{"compound": "Na2SeO", "space_group": "P4/mmm", "method": "DFT-PBE", "a-axis length [Å]": 2.916, "c [Å]": 7.789}
{"compound": "trigonal ordered GaTe0.25Se0.5S0.25", "space_group": "P3m1, no. 156", "system": "substitutional tin on the gallium site (site 1 of 4), 25% Sn", "method": "PBE+D3(BJ)", "a-axis length [Å]": 3.800, "c [Å]": 16.15, "average distance from the dopant site to its 4 nearest neighbors [Å]": 2.798}
{"compound": "L12 Ni3Fe", "space_group": "Pm-3m", "system": "Mn substituting for Fe, 1 in 8", "method": "DFT-PBE", "a-axis length [Å]": 3.547, "average distance from the dopant site to its 12 nearest neighbors [Å]": 2.525, "atomic volume change ΔΩ/Ω0 [%]": 0.199}
{"compound": "rhombohedral BiSbSeTe2", "space_group": "R3m, no. 160", "system": "under +1.5% of biaxial strain in the (0001) plane", "method": "PBE+D3(BJ)", "a-axis length [Å]": 4.306, "c [Å]": 29.03}
{"compound": "TlInS2-II", "space_group": "R-3m", "method": "DFT-PBEsol", "a-axis length [Å]": 3.838, "c [Å]": 21.92, "lab value": "a = 3.83, c = 22.23 Å (α-NaFeO2 type, normal conditions, quenched high-pressure phase)"}
{"compound": "tetragonal HgSe", "space_group": "I-4m2, no. 119", "system": "under -0.75% of biaxial strain in the (001) plane", "method": "DFT-PBEsol", "a-axis length [Å]": 4.313, "c [Å]": 6.184}
{"compound": "rock-salt YN", "space_group": "Fm-3m", "system": "O substituting for N, 1 in 16", "method": "DFT-PBE", "a-axis length [Å]": 4.897, "average distance from the dopant site to its 6 nearest neighbors [Å]": 2.485, "atomic volume change ΔΩ/Ω0 [%]": -0.474}
{"compound": "rhombohedral In4CdAs4Se", "space_group": "R3m, no. 160", "method": "DFT-PBE", "a-axis length [Å]": 4.377, "c [Å]": 53.66, "mass density [g cm⁻³]": 5.319, "average nearest-neighbor distance [Å]": 2.663, "mean nearest-neighbour (NN) distance of indium for a coordination number of 4 [Å]": 2.677}
{"compound": "trigonal Al3In3P2Sb4", "space_group": "P3m1, no. 156", "system": "substitutional selenium on the phosphorus site (next to 4 In), 1 in 6", "method": "DFT-PBE", "a-axis length [Å]": 4.411, "c [Å]": 21.59, "average distance from the dopant site to its 4 nearest neighbors [Å]": 2.810, "atomic volume change ΔΩ/Ω0 [%]": 1.539}
{"compound": "rhombohedral GeCrTe3", "space_group": "R-3, no. 148", "method": "rev-vdW-DF2", "a-axis length [Å]": 6.889, "c [Å]": 20.32, "mass density [g cm⁻³]": 6.054, "average nearest-neighbor distance [Å]": 2.610, "average interlayer spacing [Å]": 6.773, "lab value": "a = 6.817, c = 20.532 Å (polycrystal, X-ray diffraction), density 6.091 g/cm³ (trigonal, 293 K, calculated from X-ray cell)"}
{"compound": "cubic PdPtSi", "space_group": "F-43m, no. 216", "system": "substitutional arsenic on the silicon site, 1 in 8", "method": "DFT-PBE", "a-axis length [Å]": 5.761, "average distance from the dopant site to its 8 nearest neighbors [Å]": 2.546, "atomic volume change ΔΩ/Ω0 [%]": 1.393}
{"compound": "tetragonal IrSnO4", "space_group": "I41md, no. 109", "method": "DFT-PBEsol", "a-axis length [Å]": 6.541, "c [Å]": 6.420}
{"compound": "trigonal GaAl5N6", "space_group": "P31m, no. 157", "method": "DFT-r2SCAN", "a-axis length [Å]": 5.400, "c [Å]": 5.019, "mass density [g cm⁻³]": 3.781, "average nearest-neighbor distance [Å]": 1.892, "smallest interatomic separation [Å]": 1.881}
{"compound": "A15 Nb3Sn", "space_group": "Pm-3n", "method": "DFT-PBEsol", "a-axis length [Å]": 5.255, "mass density [g cm⁻³]": 9.093, "average nearest-neighbor distance [Å]": 2.705, "mean nearest-neighbour (NN) distance of tin for a coordination number of 12 [Å]": 2.938, "lab value": "a = 5.293 Å (A15, 298 K, cubic, stoichiometric), density 8.95 g/cm³ (Cr3Si type)"}
{"compound": "monoclinic MnPSe3", "space_group": "C2/m, no. 12", "method": "rev-vdW-DF2", "a-axis length [Å]": 6.298, "lattice parameter b [Å]": 10.91, "c [Å]": 6.947, "mass density [g cm⁻³]": 4.700, "average nearest-neighbor distance [Å]": 2.323, "angle between the a and c axes of the conventional cell [degrees]": 107.2}
{"compound": "monoclinic MgGeO3", "space_group": "Cm, no. 8", "system": "substitutional gallium on the germanium site (6-fold site), 1 in 6", "method": "DFT-PBEsol", "a-axis length [Å]": 12.64, "lattice parameter b [Å]": 2.988, "c [Å]": 5.954, "average distance from the dopant site to its 6 nearest neighbors [Å]": 2.037, "atomic volume change ΔΩ/Ω0 [%]": 1.035}
{"compound": "hexagonal Ti", "space_group": "P6/mmm, no. 191", "method": "DFT-PBE", "a-axis length [Å]": 4.581, "c [Å]": 2.832, "mass density [g cm⁻³]": 4.633, "average nearest-neighbor distance [Å]": 2.707, "smallest interatomic separation [Å]": 2.645, "lab value": "a = 4.625, c = 2.813 Å (ω, hexagonal, 298 K); Ti (α, P63/mmc): density 4.506 g/cm³"}
{"compound": "Ti5S8", "space_group": "C2/m", "system": "N substituting for S (site 2 of 3), 1 in 16", "method": "DFT-PBEsol", "a-axis length [Å]": 11.29, "lattice parameter b [Å]": 6.672, "c [Å]": 8.121, "average distance from the dopant site to its 4 nearest neighbors [Å]": 2.038, "atomic volume change ΔΩ/Ω0 [%]": -2.622}
{"compound": "tetragonal CuRbTe", "space_group": "P4/nmm, no. 129", "system": "substitutional zinc on the copper site, under +1% of biaxial strain in the (001) plane, 1 in 8", "method": "DFT-PBE", "a-axis length [Å]": 4.769, "c [Å]": 8.085, "average distance from the dopant site to its 4 nearest neighbors [Å]": 2.802, "atomic volume change ΔΩ/Ω0 [%]": 0.207}
{"compound": "CdHg2S3", "space_group": "P3m1", "method": "DFT-PBEsol", "a-axis length [Å]": 4.152, "c [Å]": 10.15, "mass density [g cm⁻³]": 6.684, "average nearest-neighbor distance [Å]": 2.538, "smallest interatomic separation [Å]": 2.531}
{"compound": "hawleyite (CdS)", "method": "DFT-PBEsol", "a-axis length [Å]": 5.832, "lab value": "a = 5.83 Å (zincblende, 300 K)"}
{"compound": "HfMoN2", "space_group": "P-6m2", "system": "Zr substituting for Hf, 25% Zr", "method": "DFT-PBEsol", "a-axis length [Å]": 2.978, "c [Å]": 5.513, "average distance from the dopant site to its 6 nearest neighbors [Å]": 2.271, "atomic volume change ΔΩ/Ω0 [%]": 0.428}
{"compound": "Pb7S5Te2", "space_group": "P-1", "system": "Sb substituting for Pb (next to 5 S and 1 Te), 1 in 14", "method": "DFT-PBEsol", "a-axis length [Å]": 4.308, "lattice parameter b [Å]": 7.398, "c [Å]": 12.74, "average distance from the dopant site to its 6 nearest neighbors [Å]": 2.874, "atomic volume change ΔΩ/Ω0 [%]": -0.663}
{"compound": "Mo4SSe7", "space_group": "P3m1", "system": "As substituting for Se (site 3 of 7), 1 in 21", "method": "PBE+D3(BJ)", "a-axis length [Å]": 3.265, "c [Å]": 25.01, "average distance from the dopant site to its 3 nearest neighbors [Å]": 2.532, "atomic volume change ΔΩ/Ω0 [%]": -0.846}
{"compound": "cubic Y3BePS4", "space_group": "P-43m, no. 215", "system": "substitutional carbon on the phosphorus site, 1 in 4", "method": "DFT-PBE", "a-axis length [Å]": 5.845, "average distance from the dopant site to its 10 nearest neighbors [Å]": 2.904, "atomic volume change ΔΩ/Ω0 [%]": -1.409}
{"compound": "Co9S8", "space_group": "I4/mmm", "method": "DFT-PBE", "a-axis length [Å]": 6.923, "c [Å]": 9.792}
{"compound": "cubic Co4NbTi", "space_group": "F-43m, no. 216", "system": "substitutional ruthenium on the cobalt site, 1 in 16", "method": "DFT-PBE", "a-axis length [Å]": 6.725, "average distance from the dopant site to its 6 nearest neighbors [Å]": 2.428, "atomic volume change ΔΩ/Ω0 [%]": 1.580}
{"compound": "In6AlP5As2", "space_group": "R3m", "method": "DFT-PBE", "a-axis length [Å]": 4.214, "c [Å]": 72.23}
{"compound": "monoclinic Ca2Si2As3Br3", "space_group": "Cm, no. 8", "method": "DFT-PBEsol", "a-axis length [Å]": 18.77, "lattice parameter b [Å]": 4.077, "c [Å]": 7.085, "mass density [g cm⁻³]": 3.720, "average nearest-neighbor distance [Å]": 2.549, "angle between the a and c axes of the conventional cell [degrees]": 98.51}
{"compound": "CdCl2", "system": "substitutional bromine on the chlorine site in a sheet, 1 in 24", "method": "DFT-r2SCAN", "a-axis length [Å]": 3.856, "geometric thickness (center to center of the outermost atoms) [Å]": 3.125, "average distance from the dopant site to its 3 nearest neighbors [Å]": 2.772, "ΔA_atom/A_atom [%]": 0.319}
{"compound": "orthorhombic GaIn2P3", "space_group": "Imm2, no. 44", "method": "DFT-PBEsol", "a-axis length [Å]": 4.042, "lattice parameter b [Å]": 12.15, "c [Å]": 5.743}
{"compound": "TiS2", "space_group": "P63/mmc", "method": "rev-vdW-DF2", "a-axis length [Å]": 3.331, "c [Å]": 11.88, "mass density [g cm⁻³]": 3.259, "average nearest-neighbor distance [Å]": 2.440, "average interlayer spacing [Å]": 5.938, "lab value": "TiS2 (P-3m1): density 3.22 g/cm³ (approximate)"}